DFT results

According to MS-PBEl, Ga3Ir2RuSc3 (#189) (remark: doubtful: it includes the strain energy of another functional's geometry) has a formation energy of -0.78 eV/atom. According to WC, CoFeC (#10) (moments aligned in the same direction) has a maximum site-projected spin moment of 1.638 μB. According to OFR2, NpCo2Si2 (I4/mmm) (remark: not the ground state) has an electronic DOS in a window of about ±0.2 eV centered on the Fermi energy of 0.923 states/eV per atom, a spin polarization near the Fermi level of 45.76 % and a maximum site-projected spin moment of 3.291 μB. According to r2SCAN, La4PTe2O (#10) has a B0 of 71 GPa. At the r2SCAN level, AuHfSi2 (#129) shows a D_calc of 10.69 g/cm³, a mean nearest-neighbour distance of 2.710 Å, a unit cell dimension a of 3.817 Å, a c lattice constant of 9.202 Å and an average of the 8 shortest interatomic distances from the Au site of 2.690 Å. According to HSE06, MgCaPH (#166) ((0001) in-plane biaxial strain of +1%) has a unit cell dimension a of 4.238 Å, a c lattice constant of 28.99 Å, a D_calc of 2.129 g/cm³, a mean nearest-neighbour distance of 2.273 Å, a shortest center-to-vertex distance in the P coordination polyhedron of 2.535 Å and a maximum first-shell P–neighbour separation r_max of 2.535 Å. According to HSE06@PBE, ordered MgS0.5Se0.25Te0.25 (#156) has a computed lowest direct band-gap energy E_dir of 2.235 eV. According to r2SCAN, Ni4Co3Fe2 (#12) has a formation energy of -0.07 eV/atom. At the HSE12s level, IrGe (#14) shows an atomic volume of 14.8 Å3/atom. Measurements on IrGe (Pnma) find a volume of 15.37 Å³/atom (diffraction). According to PBEsol, Ga3Pt2Mg2 (#12) has a formation energy of -0.66 eV/atom. At the HSE06 level, SnFeLa2 (#62) shows a computed band gap of 0.00 eV. At the rev-vdW-DF2+SOC level, H2Mn2O3 (#164) (constrained to the H2Zn2O3 lattice) shows an electronic DOS in a window of about ±0.2 eV centered on the Fermi energy of 0.366 states/eV per atom, a maximum site-projected spin moment of 4.356 μB and a magnitude of the largest atomic orbital magnetic moment of 0.001 μB. According to HSE06+D3, C2H4N2Se2 (P21/c) (at 1 GPa) has an atomic volume of 12.7 Å3/atom. At the PBEsol level, Ba4ZrSn2RuO12 (R-3m) (remark: doubtful) shows an electron effective mass of 4.44 m_0. According to HSE06, Nb3SnS5Se3 (P3m1) (at 0.5 GPa) has an electronic DOS in a window of about ±0.4 eV centered on the Fermi energy of 0.383 states/eV per atom. According to r2SCAN, GaAl3BP5 (#8) has a hole effective mass (harmonic mean over directions) of 0.306 m_0. According to r2SCAN, Sc3Y3AsTe5 (#8) has a formation energy of -1.50 eV/atom. According to PBEsol, Mn2La3N3P2 (#139) has an atomic volume of 15.2 Å3/atom. According to PBEsol, Al2CuNiCo (#156) (at p = 12 GPa) has a computed band gap of 0.00 eV. At the r2SCAN level, ScMgS2 (#166) shows a D_calc of 3.131 g/cm³, a mean nearest-neighbour distance of 2.594 Å, a unit cell dimension a of 3.639 Å, a c lattice constant of 18.51 Å and an average of the 6 shortest interatomic distances from the Mg site of 2.581 Å. At the r2SCAN level, Cu2YLaCa2Se6 (#6) shows a formation energy of -1.74 eV/atom. According to mBEEF, ordered Mg0.5Zn0.5ZrP2O8 (#12) (remark: doubtful: it includes the strain energy of another functional's geometry) has a formation energy of -2.87 eV/atom. At the LAK level, antiperovskite InSc3N (#221) (at p = 4.5 GPa) shows an electronic DOS in a window of about ±0.2 eV centered on the Fermi energy of 0.486 states/eV per atom. At the HSE12s level, Zn12Mn (#204) shows an electronic DOS in a window of about ±0.4 eV centered on the Fermi energy of 0.282 states/eV per atom, a spin polarization near the Fermi level of -4.21 % and a maximum site-projected spin moment of 4.263 μB. At the r2SCAN level, Al4Ni2CuIr (#166) shows a B0 of 181 GPa. According to PBEsol+DMFT, PtCo5Mn2 (#99) ((110) in-plane biaxial strain of +1%) has a largest paramagnetic-state d-shell local moment at long times of 3.512 μB and a largest instantaneous d-shell magnetic moment of 3.684 μB. At the PBEsol level, Ti2SiWC4 (#156) shows an electronic DOS in a window of about ±0.4 eV centered on the Fermi energy of 0.337 states/eV per atom. At the r2SCAN level, PtMo3S4Te4 (#160) shows an atomic volume of 22.8 Å3/atom. At the HISS level, Mg2V2O7 (P-1) (+1% uniaxial strain along [010], other dimensions held) (remark: doubtful) shows an electron effective mass of 4.47 m_0. According to rVV10, a nanosheet of NbS2 (+2% in-plane uniaxial strain perpendicular to the shortest lattice vector) has an electronic DOS in a window of about ±0.2 eV centered on the Fermi energy of 0.680 states/eV per atom, an E_strained − E_unstrained of 2.978 meV per atom and a uniaxial membrane stress (negative in compression) of 1.485 N/m. According to BEEF-vdW, Pt3V2 (#71) (at p = 4.5 GPa) has an atomic volume of 14.4 Å3/atom. According to AM05, TiPdHg2 (P4/mmm) (remark: not the ground state) has an atomic volume of 17.7 Å3/atom.